When ordered Ga0.5Al0.5N in #26 is calculated with PET-OMat-S (machine-learned potential), the average volume per atom is 11.2 Å³/atom.

We ran DFT (LDA) on InGaO3 in #194 ((0001) biaxial strain, ε = -1.6%) and found that its average volume per atom is 11.0 Å³/atom. Experiment gives unstrained InGaO3 (P63/mmc) a volume of 11.42 Å³/atom (diffraction).

We ran DFT (r2SCAN) on HgAl2CSi in #156 (at a pressure of 3 GPa) and found that its average volume per atom is 17.2 Å³/atom.

We ran DFT-PBE on beta-tin nitride and found that its average volume per atom is 17.2 Å³/atom.

When ordered Hf0.5Zr0.5 in #187 (at a pressure of 1.5 GPa) is calculated with DFT (r2SCAN), the average volume per atom is 22.6 Å³/atom.

When CoPdSi4 in #166 is calculated with AM05, the average volume per atom is 14.0 Å³/atom.

When BaIn4Si3 in #123 is calculated with revPBE, the average volume per atom is 27.2 Å³/atom.

When 21R-silicon carbide (+1% uniaxial strain parallel to [0001]) is calculated with MACE-MPA-0 (machine-learned potential), the average volume per atom is 10.6 Å³/atom. As measured, unstrained SiC (P3m1) has a volume of 10.34 Å³/atom (diffraction).

We ran optB88-vdW on Pd3AlPb2Cl2 in Imm2 and found that its average volume per atom is 23.8 Å³/atom.

We ran optB86b-vdW on HfNiSi in F-43m (+2.25% uniaxial strain along [001]) and found that its average volume per atom is 16.1 Å³/atom.

When BAs (boron arsenide) in #194 is calculated with DFT (LDA), the average volume per atom is 17.6 Å³/atom. Experiment gives BAs (F-43m) a volume of 13.63 Å³/atom (diffraction).

When SnPb4STe4 in #160 is calculated with rev-vdW-DF2, the average volume per atom is 32.3 Å³/atom.

We ran PET-OMAD-S (machine-learned potential) on fcc Ca in Fm-3m (at 4 GPa) and found that its average volume per atom is 33.9 Å³/atom. In experiments on Ca (Fm-3m) at ambient pressure, the volume is 43.93 Å³/atom (298 K, diffraction).

When Sc6GaN7 in #12 is calculated with r2SCAN+rVV10, the average volume per atom is 11.1 Å³/atom.

We ran PBE+D3(BJ) on ZnSn3O4 in #107 and found that its average volume per atom is 17.1 Å³/atom.

We ran rigid-ion Morse (force field) on Ba3ZrTi2O9 in #123 ((100) biaxial strain, ε = +3%) and found that its average volume per atom is 14.1 Å³/atom.